Calculated properties

Formula	Space group	System	Theory	Average volume per atom [A^3/atom]	measured
BiTe	Fm-3m	-	PW91	34.2	volume = 33.85 Å³/atom (diffraction)
RbGaTe₂	No. 194	-	r²SCAN	32.7	-
bismuth tungsten oxide (Bi₂WO₆)	No. 64	-	PBEsol	13.4	Bi2WO6 (Pca21): volume = 13.53 Å³/atom (296 K, diffraction)
Mn₂Fe₃Ni₇	No. 69	-1% biaxial strain parallel to (001)	MEAM (force field)	11.3	-
copper aluminum dioxide (CuAlO₂)	No. 122	+0.8% biaxial strain parallel to (001)	rigid-ion Morse (force field)	9.3	unstrained CuAlO2 (R-3m): volume = 10.04 Å³/atom (diffraction)
Sr₄RuMnO₈	No. 65	-	PBE+U	14.2	-
In₂GaSb₂Bi	No. 8	-	revPBE+D3(BJ)	33.5	-
ordered PbTe₀.₅S₀.₅	No. 123	-	PBEsol	29.8	-
BiTaSe₄	No. 8	-	PBE+D3(BJ)	25.0	-
Ge₂ZrSiN₄	No. 82	-	PBE	14.6	-
BaSrNI	No. 160	-	PBE	30.5	-
Cs₂LiLuCl₆	No. 225	at a pressure of 1.5 GPa	PBE	27.5	-
MgZn₂O₃	No. 164	-	PBE	10.0	-
TmFeBi₃	No. 57	-	PBE	25.6	-
cubic zirconium(III) nitride	-	-	rev-vdW-DF2	12.0	volume = 11.99 Å³/atom (diffraction)
MgZn₂S₃	No. 156	-	MACE-MPA-0 (machine-learned potential)	21.2	-